Simulation summary

DFT-r2SCAN predicts that Ga2 S3 (space group C2/m) has a mean distance from the S site to its first shell of neighbours of 2.395 Å.

DFT-r2SCAN gives Al2 C2 Hf1 W3 (space group P3m1) a bulk modulus of 204 GPa.

r2SCAN+rVV10 gives antiperovskite Ti3AlC ((001) biaxial strain, ε = -0.75%) a density of states within about 0.2 eV of the Fermi level of 0.550 states/eV per atom, an energy relative to the unstrained cell of 1.996 meV/atom and a mean in-plane stress, positive in tension of -3.007 GPa.

DFT-PBEsol gives Al1 N2 Sc1 (space group P-4m2) a lattice constant a of 3.251 Å, a lattice constant c of 4.644 Å, a density of 3.382 g/cm³, a mean distance to the nearest neighbour of 1.966 Å, a shortest distance from Sc to its first shell of neighbours of 2.067 Å and a longest distance from Sc to its first shell of neighbours of 2.067 Å.

DFT-r2SCAN gives SrZn2Ge2 (space group I4/mmm) a volume of 20 Å³ per atom.

WC gives tetragonal BaO2 a hole mass (harmonic mean over directions) of 2.772 m_e.

DFT-PBEsol gives Ti2Cd (space group I4/mmm) (+1.6% biaxial strain in the (001) plane) a volume of 18 Å³ per atom. Measurements on unstrained Ti2Cd (I4/mmm) find a volume of 18.36 Å³/atom (diffraction).

DFT-PBEsol predicts that PbF2 (space group Fm-3m) has a shear modulus (Hill average) of 24.13 GPa, a Young's modulus (Hill average) of 65.58 GPa, an elastic constant C11 of 113.2 GPa, an elastic constant C12 of 59.44 GPa and an elastic constant C44 of 22.46 GPa. As measured, PbF2 (Fm-3m) has a shear modulus of 22.43 GPa (fluorite, 298 K, Hill average of single-crystal elastic constants, resonance), a Young's modulus of 60.6 GPa (β), a C11 of 88.8 GPa (fluorite, single crystal), a C12 of 46.63 GPa (cubic, single crystal, 298 K) and a C44 of 24.54 GPa (fluorite, single crystal).

DFT (LDA) gives Rh a density of states within about 0.2 eV of the Fermi level of 1.219 states/eV per atom, a mean Fermi velocity of 6.417 10⁵ m/s, a shear modulus (Hill average) of 183.0 GPa, a Young's modulus (Hill average) of 461.0 GPa, an elastic constant C11 of 504.0 GPa and an elastic constant C12 of 228.0 GPa. Measurements on it find a shear modulus of 149 GPa, a Young's modulus of 386 GPa (fcc), a C11 of 413 GPa (single crystal) and a C12 of 194 GPa (fcc, 300 K).

DFT-PBE gives rocksalt CsCl a volume of 44 Å³ per atom. When it is measured, the volume is 43.24 Å³/atom (diffraction).

DFT-PBEsol predicts that nickeline (NiAs) ((0001) biaxial strain, ε = -2%) has a density of states within about 0.2 eV of the Fermi level of 0.514 states/eV per atom, a Drude plasma energy (mean over directions) of 6.717 eV, a Drude plasma energy (in the basal plane) of 6.643 eV, a Drude plasma energy (along c) of 6.862 eV, a resistivity times mean free path, ρλ (mean over directions) of 8.116 10⁻¹⁶ Ω m² and a resistivity times mean free path, ρλ (in the basal plane) of 8.301 10⁻¹⁶ Ω m².

MACE-MPA-0 (machine-learned potential) predicts that Cd1 Te1 ((001) biaxial strain, ε = +1.2%) has an energy relative to the unstrained cell of 0.999 meV/atom and a mean in-plane stress, positive in tension of 0.361 GPa.

DFT-PBEsol predicts that CuAl2-type CuIn2 (space group I4/mcm) has a volume of 19 Å³ per atom.

DFT-PBEsol gives Cl1 K1 a shear modulus (Hill average) of 10.20 GPa, a Young's modulus (Hill average) of 26.00 GPa, an elastic constant C11 of 45.20 GPa, an elastic constant C12 of 6.15 GPa, an elastic constant C44 of 6.40 GPa and a highest zone-centre vibration of the computed cell of 150.6 cm⁻¹. In the lab, Cl1 K1 (Fm-3m) shows a shear modulus of 10.5 GPa (treated as isotropic solid), a Young's modulus of 24 GPa (298 K, forged single crystal), a C11 of 40.5 GPa (298 K, isothermal), a C12 of 7.11 GPa (cubic, single crystal, 298 K) and a C44 of 6.2 GPa (rock-salt, single crystal, 293 K).

GLLB-SC predicts that Ga3AlN4 (space group I-42m) has an electron effective mass of 0.23 electron masses.

PET-OMAD-S (machine-learned potential) predicts that Al2 N1 P1 (space group P3m1) has an elastic constant C44 of 35.23 GPa, a Poisson's ratio (Hill average) of 0.322, a Vickers hardness (empirical estimate) of 6.810 GPa, a longitudinal speed of sound in a polycrystal of 7.905 km/s, a transverse speed of sound in a polycrystal of 4.055 km/s and an elastic Debye temperature of 548.6 K.

DFT-PBEsol predicts that 2H-ZnS (+1.6% biaxial strain parallel to (0001), zero out-of-plane strain) has a computed smallest direct gap of 2.055 eV. When unstrained ZnS (2H, P63mc) is measured, the band gap is 3.91 eV (2 K, gap at Gamma).

DFT (LDA) predicts that Ge2 Si2 Ta1 W1 (space group P4mm) has a formation energy of -0.3 eV per atom.

r2SCAN+D4 gives rock-salt BaSe (space group Fm-3m) (-0.5% biaxial strain in the (001) plane) a computed band gap of 2.4 eV. In experiments on unstrained BaSe (NaCl structure, Fm-3m), the band gap is 3.42 eV (2 K, indirect, X-Gamma).

GW (G0W0 from PBE) predicts that rocksalt CsF (space group Fm-3m) has a computed band gap of 8.3 eV. Experiment gives CsF (Fm-3m) a band gap of 10.0 eV.

PET-OMAD-S (machine-learned potential) predicts that epsilon-TiH2 (space group I4/mmm) (at 9 GPa) has a shear modulus (Hill average) of 29.44 GPa, a Young's modulus (Hill average) of 83.57 GPa, an elastic constant C11 of 265.5 GPa, an elastic constant C12 of 121.8 GPa, an elastic constant C13 of 156.8 GPa and an elastic constant C33 of 177.6 GPa.

DFT-PBEsol predicts that rocksalt ZnO (space group Fm-3m) has a bulk modulus of 188 GPa. As measured, it has a bulk modulus of 194 GPa (powder, 300 K, high-pressure X-ray diffraction).

DFT-r2SCAN gives hcp Ti (+3% biaxial strain parallel to (0001), zero out-of-plane strain) a computed band gap of 0.0 eV. In the lab, unstrained Ti (P63/mmc) shows a band gap of 0 eV (a metal, no gap).

DFT-PBEsol predicts that zincblende BP has a computed smallest direct gap of 3.373 eV. Measurements on BP (F-43m) find a smallest direct gap of 4.25 eV (film, photo- and electroreflectance).

DFT-PBEsol gives Au1 O2 Y1 (space group P63/mmc) (same cell size and shape as ScAuO2) a computed smallest direct gap of 1.958 eV.

DFT-r2SCAN predicts that TaMoN2 (space group P63/mmc) has a volume of 10 Å³ per atom.

DFT-PBEsol predicts that white tin (Sn) (3 GPa) has a lowest optical phonon at the zone centre (negative if imaginary) of 46.94 cm⁻¹.

EAM (force field) gives hcp Ru (space group P63/mmc) (at 9 GPa) a volume of 13 Å³ per atom. In experiments on Ru (P63/mmc) at ambient pressure, the volume is 13.57 Å³/atom (diffraction).

DFT-PBE predicts that In1 N2 Sc1 (space group P3m1) has a lowest optical phonon at the zone centre (negative if imaginary) of 120.2 cm⁻¹, a mean electronic relative permittivity of 6.916 and a long-wavelength refractive index (mean over directions) of 2.630.

DFT-r2SCAN gives Mg1 Se2 Zn1 (space group R-3m) a volume of 20 Å³ per atom.

GLLB-SC predicts that rutile MgF2 (space group P42/mnm) (4 GPa) has an electron effective mass of 0.60 electron masses.

PET-OMAD-S+D3(BJ) (machine-learned potential) gives As1 K1 Sn1 (space group P63mc) a lowest optical phonon at the zone centre (negative if imaginary) of 42.90 cm⁻¹, a mean lattice thermal conductivity at 300 K of 2.562 W/(m K), a lattice thermal conductivity across the c axis at 300 K of 2.835 W/(m K), a lattice thermal conductivity along the c axis at 300 K of 2.015 W/(m K) and a mean lattice thermal conductivity at 300 K with a single isotope of each element of 2.592 W/(m K).